{"formula": "aurous sulfide (Au2S)", "sg": "Pn-3m, #224", "case": "(221) facet", "xc": "DFT-r2SCAN", "surface energy [J m-2]": 0.56}
{"formula": "cesium tin selenide Cs2SnSe3", "sg": "C2/m, #12", "xc": "phonons at Γ and the response to a field (r²SCAN+rVV10)", "static permittivity entered in the AMSET transport calculation": 7.4, "effective polar-optical-phonon (POP) energy [meV]": 12}
{"formula": "Co5Al3", "sg": "P4/mmm", "xc": "DFT-r2SCAN", "shear modulus [GPa]": 113, "elastic modulus (E) [GPa]": 282}
{"formula": "magnesium orthotellurate (Mg3TeO6)", "sg": "R-3, #148", "case": "temperature: 300, grain: 20", "xc": "Boltzmann equation in PET-OMat, on a structure that the potential relaxed and DFT didn't", "relative weight of the Wigner coherence term in κ_lat at 300 K (BTE with an ML interatomic potential) [%]": 9.95, "fraction of the scattering of heat-carrying phonons arising from four-phonon (4ph) processes at 300 K in a Boltzmann transport calculation with a machine learning interatomic potential (MLIP) [%]": 6.4, "κ-weighted median phonon MFP (MLIP, BTE, 300 K) [nm]": 31.3, "phonon thermal conductivity along a at 300 K from the BTE with MLIP force constants [W m-1 K-1]": 6.22, "κ_lat along the b axis at 300 K from the phonon Boltzmann equation with a machine-learned potential [W m-1 K-1]": 6.22, "c-axis lattice thermal conductivity at 300 K from the Boltzmann transport equation with a machine-learned potential [W m-1 K-1]": 6.23}
{"formula": "Ba2BiSbO6", "sg": "R-3", "xc": "r²SCANh", "remark": "without LO-TO splitting", "highest Γ-point phonon frequency [cm^-1]": 706}
{"formula": "CoSb2O6", "sg": "P42/mnm", "xc": "r²SCAN+U", "bulk modulus K [GPa]": 199}
{"formula": "Ta2MnAl3", "sg": "P63/mmc", "case": "(10-10) surface", "xc": "DFT-r2SCAN", "surface energy [J m-2]": 2.05}
{"formula": "terbium manganese iodide Tb7MnI12", "sg": "R-3, #148", "xc": "DFT-r2SCAN", "remark": "4f moments left out", "largest atom-resolved magnetic moment [μ_B]": 3.05, "saturation magnetization [T]": 0.00, "energy of the lowest non-ferromagnetic order relative to the ferromagnetic state [meV per magnetic atom]": -4}
{"formula": "intermetallic Ti2MoAu", "sg": "P4/mmm, #123", "xc": "DFT-r2SCAN", "bulk modulus K [GPa]": 170}
{"formula": "lithium orthoniobate (Li3NbO4)", "sg": "I-43m, #217", "xc": "DFT-HSE06", "magnetic moment [Bohr magnetons per atom]": 0.00}
{"formula": "indium monosulfide (InS)", "sg": "Pnnm, #58", "xc": "Slack's formula on r²SCAN's elastic constants", "κL (Slack, 300 K) [W m-1 K-1]": 3.2}
{"formula": "rubidium barium manganese arsenide RbBaMn4As4", "sg": "P4/mmm, #123", "case": "(001) facet", "xc": "DFT-r2SCAN", "work function φ [eV]": 1.98}
{"formula": "beta-magnesium silicide", "xc": "DFT-HSE06", "κL along a at 300 K (HSE06, BTE) [W m-1 K-1]": 11.63, "HSE06-BTE κl ∥ b at 300 K [W m-1 K-1]": 11.63, "BTE-predicted c-direction phonon thermal conductivity κph at 300 K in HSE06 [W m-1 K-1]": 11.63, "phonon mean free path at 50% cumulative lattice thermal conductivity at 300 K (BTE, HSE06) [nm]": 26.4, "isotropic average of κl at 300 K in the absence of isotopic disorder (HSE06 Boltzmann transport calculation) [W m-1 K-1]": 12.48, "proportion of heat-carrying phonon scattering due to 4-phonon interactions at 300 K (Peierls-Boltzmann equation, HSE06 hybrid functional) [%]": 7.9, "measured": "thermal conductivity 8 W/(m K), thermal conductivity 7.9 W/(m K) (300 K)"}
{"formula": "sodium copper selenide NaCu3Se2", "sg": "C2/m, #12", "case": "(001) facet", "xc": "DFT-r2SCAN", "surface energy [J m-2]": 0.25}
{"formula": "ordered Zr0.75Ti0.25O2", "sg": "Fmm2, #42", "case": "spin-unpolarized", "xc": "DFT-HSE06", "ΔEf [eV atom⁻¹]": -3.47}
{"formula": "ordered PbTe0.5S0.5", "sg": "R-3m, #166", "xc": "DFT-r2SCAN", "shear modulus [GPa]": 28, "elastic modulus (E) [GPa]": 71}